Calculated properties

[revPBE] Ge2SSe [Pmm2] (remark: doubtful: the gap is so narrow that the bands may be crossed or inverted): calculated Eg (direct) = 0.066 eV; vs measured: Ge2SSe (alloy, Pnma): smallest direct gap = 1.38 eV (polarised absorption and photoreflectance)
[r2SCAN] Pb3WO5BrCl [Cmcm, orthorhombic], (010) plane strained biaxially by -3%: calculated Eg (direct) = 2.909 eV
[GW (G0W0 from PBE)] GaN, (0001) plane strained biaxially by +0.5%: calculated Eg (direct) = 3.060 eV; vs measured: unstrained GaN (2H, P63mc): band gap = 3.4 eV
[revPBE] 3R-CuAlO2: calculated Eg (direct) = 2.621 eV
[HSE06@PBE] baddeleyite-type TaNO: calculated Eg (direct) = 3.530 eV; vs measured: smallest direct gap = 2.67 eV (powder, optical)
[rVV10] GaB2N3 [R32, rhombohedral], lattice fixed to that of AlB2N3 (remark: doubtful: the gap is so narrow that the bands may be crossed or inverted): calculated Eg (direct) = 0.114 eV
[HSE06@PBE] WMoS2Se2, sheet, +0.75% biaxial strain in its plane: calculated Eg (direct) = 1.928 eV
[LDA] AlB2N2P [Cm, monoclinic], [001] axis strained uniaxially by -0.5%: calculated Eg (direct) = 1.585 eV
[GW (G0W0 from PBE)] rutile GeO2 [P42/mnm, tetragonal]: calculated Eg (direct) = 2.764 eV; vs measured: band gap = 4.68 eV (rutile, 10 K, optical absorption)
[HSE06@PBE] GeBiSbTe4, freestanding sheet: calculated Eg (direct) = 0.978 eV
[HSE06@PBE] WSe3 [P-421m]: calculated Eg (direct) = 1.763 eV
[HSE03] Ba3ZrTi2O9 [P4/mmm, tetragonal], (100) in-plane biaxial strain of +3%, no out-of-plane cell relaxation: calculated Eg (direct) = 3.037 eV
[PBEsol+U] CsLuTi2O6 [Amm2, orthorhombic]: calculated Eg (direct) = 3.138 eV
[HSE06@PBE] BaPbO2 [Pma2], +2% uniaxial strain along [100]: calculated Eg (direct) = 2.442 eV
[HSE06+D3(BJ)] CuTe2Cl, freestanding sheet: calculated Eg (direct) = 2.122 eV
[GW (G0W0 from LDA)] zinc blende CdS: calculated Eg (direct) = 2.007 eV; vs measured: band gap = 2.4 eV (zincblende, 300 K, direct)
[LDA] K3As [P63/mmc, hexagonal], lattice fixed to that of K3P (remark: doubtful: the gap is so narrow that the bands may be crossed or inverted): calculated Eg (direct) = 0.241 eV
[r2SCAN] GaAlSbAs [R3m, rhombohedral]: calculated Eg (direct) = 0.834 eV
[r2SCAN] ScBN2 [P3m1]: calculated Eg (direct) = 2.496 eV
[PBE] BaPbAl4Te8 [P422, tetragonal], (001) plane strained biaxially by +1.5%: calculated Eg (direct) = 1.641 eV
[PBE0@PBE] BN [Fmm2, orthorhombic]: calculated Eg (direct) = 6.639 eV; vs measured: BN (hexagonal layered, P63/mmc): smallest direct gap = 6.36 eV (film, 300 K, photocurrent excitation spectroscopy)
[HSE06@PBE] antifluorite Li2S: calculated Eg (direct) = 5.263 eV
[HSEsol] BaSrZrTiO6 [Pmm2, orthorhombic], (001) plane strained biaxially by +3%: calculated Eg (direct) = 4.059 eV
[HSE06@PBE] Hf4SO7 [P1], -2% uniaxial strain along [010]: calculated Eg (direct) = 4.901 eV